At the PET-MAD-S 1.6 (machine-learned potential) level, aluminum nitride in Fm3̄m (ε_biax = +0.8% in the (111) plane) (remark: without LO-TO splitting) shows a top optical phonon of 427 cm-1. When AlN (F-43m) is measured, the highest zone-centre phonon is 646 cm⁻¹ (film, infrared spectroscopic ellipsometry). According to r²SCAN, CeGa₂Pd₂ in P4/nmm (ε_biax = +1.5% in the (110) plane) (remark: doubtful: the average over energy may be far from the value at the Fermi level itself, and can even change the other way) has a density of states within about 0.2 eV of the Fermi level of 1.649 states/eV per atom. At the LDA level, Ge₄Pb₂SiSn in Amm2 ((010) in-plane biaxial strain of +1.5%, no out-of-plane cell relaxation) shows an energy relative to the unstrained cell of 4.822 meV/atom and a mean in-plane stress, positive in tension of 1.880 GPa. At the PBEsol level, gallium phosphide in R3̄m (ε_biax = -1.5% in the (0001) plane) shows a volume of 19.7 Å³/atom. Experiment gives unstrained GaP (F-43m) a volume of 20.24 Å³/atom (diffraction). At the PBEsol level, Mg2Al5 in I4/mmm (-1.2% uniaxial strain along [110]) shows a density of states within about 0.2 eV of the Fermi level of 0.387 states/eV per atom, an energy relative to the unstrained cell of 0.336 meV/atom and a uniaxial stress, positive in tension of -0.904 GPa. According to CHGNet 0.3.0+D3(BJ) (machine-learned potential), double perovskite BiBr₆Cs₂In has a volume of 41.2 Å³/atom. At the LDA level, O₄TiV in P2₁/c ((001) in-plane biaxial strain of -1.5%, no out-of-plane cell relaxation) shows a net moment of 0.17 μB/atom. At the PBE0 level, Cd₂SeTe in R3m shows a computed band gap of 1.52 eV. At the SevenNet-0 (machine-learned potential) level, Fe₄Ni₅Pt in P2/m (ε_biax = -1.5% in the (100) plane) shows an energy relative to the unstrained cell of 5.080 meV/atom and a mean in-plane stress, positive in tension of -4.668 GPa. According to r²SCAN+D3(BJ), GaInS₂ in P6̄m2 has a volume of 23.9 Å³/atom. At the rev-vdW-DF2 level, hexagonal boron nitride (ε_biax = -2% in the (0001) plane) shows a strain normal to the (0001) plane of -0.355 %. At the PBEsol level, Si₂TiZr in Pmmm shows a lattice constant a of 3.763 Å, a lattice constant b of 3.862 Å, a lattice constant c of 4.354 Å, a density of 5.125 g/cm³, a mean distance to the nearest neighbour of 2.696 Å and a shortest distance from Zr to its first shell of neighbours of 2.696 Å. According to LAK, Cr₄S₃Se₃ in R3 ([0001] axis strained uniaxially by +1.6%) has a net moment of 0.00 μB/atom. According to PBEsol, Ag₂CdLi in Fm3̄m has a density of states within about 0.2 eV of the Fermi level of 0.291 states/eV per atom and a mean Fermi velocity of 12.11 10⁵ m/s. According to PBE, hafnium titanate in C2/m (ε_biax = +3% in the (010) plane) has a lattice constant a of 11.32 Å, a lattice constant b of 3.855 Å, a lattice constant c of 7.955 Å, a density of 5.931 g/cm³, a mean distance to the nearest neighbour of 1.983 Å and a longest distance from O to its first shell of neighbours of 2.197 Å. Experimentally, unstrained HfTiO4 (Pbcn) has a density of 7.21 g/cm³. According to LAK, C₂Hf₅N₃ in R3̄m (ε_biax = +2.4% in the (0001) plane) has a computed band gap of 0.00 eV. According to optB88-vdW, B2 MgLi in Pm-3m has a volume of 20.2 Å³/atom. According to PBE+D3(BJ), AlGaLa₂O₆ in P4/mcc (remark: doubtful: it includes the strain energy of another functional's geometry) has an energy relative to the I4/m order of 2.383 meV/atom. At the r²SCAN level, NiAs3O9 in Cc shows a computed gap between filled and empty bands at the mesh's k-points, which can be wider than the band gap (0 if under 0.1 eV) of 0.16 eV. According to LDA, Bi₂S₆Ti in Fdd2 (remark: doubtful: it relaxed to a cell whose proportions differ from the given one's by over 8%) has an energy of formation of -0.46 eV/atom. According to r²SCAN, Mo₃N₄Ta in P2/m (+2.25% strain along the [001] axis, no transverse cell relaxation) has a mean distance to the nearest neighbour of 2.205 Å, a shortest distance from Ta to its first shell of neighbours of 2.207 Å and a longest distance from Ta to its first shell of neighbours of 2.216 Å. At the PBE level, Al₂MnW in P4/mmm shows a volume of 14.5 Å³/atom. According to MS2, Cu₂H₂Th in P6/mmm has a density of states within about 0.2 eV of the Fermi level of 0.471 states/eV per atom. At the SevenNet-0 (machine-learned potential) level, C₈GeSn in R3m (remark: without LO-TO splitting) shows a top optical phonon of 1533 cm-1.